Calculated properties

- hafnium tin oxide HfSnO4 in Cmmm: LDA heat of formation -2.9 eV atom⁻¹
- wurtzite aluminum arsenide, (10-10) surface plane, 6.9 Å thick film: PBEsol γ_surf 0.7 J m⁻²
- Si3C5 in P-43m: PBEsol unit-cell parameter a 4.183 Å
- tungsten molybdenum telluride WMoTe4 in Pmmn: LDA V/N 24 Å³ per atom
- hafnium monosilicide in P6_3/mmc, (10-10) surface plane, 6.4 Å thick film: PBEsol γ_surf 1.5 J m⁻²
- PdPtS2Se2 in P2_1/c, point defect Va_S×, 24-atom cell, chemical potentials of the pure elements: PBE (remark: doubtful: it includes the strain energy of another functional's geometry) formation enthalpy 2.1 eV
- gold in Fm-3m: PBEsol V/N 17 Å³ per atom [experiment: volume 16.88 Å³/atom (293 K, diffraction)]
- monoclinic indium monoselenide, free-standing 2D crystal, 1-layer-thick film: HSE06@PBE VBM depth below vacuum 5.8 eV
- Se5Te3W4 in P3m1: PBE+D3(BJ) unit-cell parameter a 3.360 Å, c lattice constant 26.31 Å
- magnesium zinc oxide MgZnO2 in R-3m: PBE theoretical maximum gap around the Fermi energy 2.395 eV, theoretical occupied-unoccupied gap 2.395 eV [experiment: Mg0.5Zn0.5O (alloy): band gap 4.5 eV (film)]
- calcium niobium oxide Ca3NbO4 in Pm-3m: r2SCAN (remark: doubtful) D(E) averaged from about 0.4 eV below to about 0.4 eV above E_F 0.407 states/eV per atom
- NiAs-type PtSb in P63/mmc, neutral Pt vacancy, 32-atom cell, Sb-rich: PBE formation enthalpy -0.2 eV
- potassium hexafluoroplatinate(IV) in P-3, point defect H_i×, 27 atoms per supercell: PBE0@PBE theoretical maximum gap around the Fermi energy 3.847 eV, theoretical occupied-unoccupied gap 3.847 eV, net magnetic moment of the simulation cell (spin only) 1 Bohr magnetons, largest local magnetic moment (spin contribution) 0.655 Bohr magnetons
- scandium bismuth iron oxide ScBi2FeO6 in R3, point defect Cl_O (site 1 of 2), dopant: Cl, 4.17%: r2SCAN (remark: not the ground state) net magnetic moment of the simulation cell (spin only) 19 Bohr magnetons, largest local magnetic moment (spin contribution) 3.708 Bohr magnetons
- HfZrO4 in Pmmn, (010) surface, 3.6 Å film: RPBE electron affinity χ 2.3 eV
- chalcopyrite AlGaP2, point defect Si_Al, 1-in-8 replacement: PET-OMat-S (machine-learned potential) energy of substitution 1.1 eV
- byströmite (magnesium antimonate), point defect N_O (site 1 of 2), 1-in-24 replacement: PBEsol energy of substitution 4.6 eV
- ClFHNa in R3m: PBE heat of formation -1.7 eV atom⁻¹
- silver cadmium antimonide AgCdSb in F-43m: PBEsol D(E) averaged from about 0.2 eV below to about 0.2 eV above E_F 0.314 states/eV per atom, average v_F 9.212 10⁵ m/s
- Ga2Al3P3As2 in Cm, (010) surface, 3.9 Å film: PBEsol average nearest-neighbor distance 2.319 Å, distance between the top and bottom atomic planes of the slab 2.642 Å, closest atom–atom distance 2.284 Å
- magnesium scandium boride MgScB4 in Pmmm, point defect B_i×, 24 atoms per supercell: PBEsol D(E) averaged from about 0.4 eV below to about 0.4 eV above E_F 0.200 states/eV per atom
- BiGe2SbTe5 in R3m, point defect As_Te (site 5 of 5), dopant: As, 5%: r2SCAN+rVV10 theoretical occupied-unoccupied gap 0.000 eV
- SnSi2Ge3 in Imm2, (010) surface, 12.0 Å film, hydrogen-capped: PBEsol (remark: doubtful: it includes the strain energy of another functional's geometry) surface formation energy with respect to the bulk and H2 molecules 0.259 J m⁻²
- Ru in Fm-3m, Co substituting for Ru, 1 in 27: PBEsol energy of substitution 0.3 eV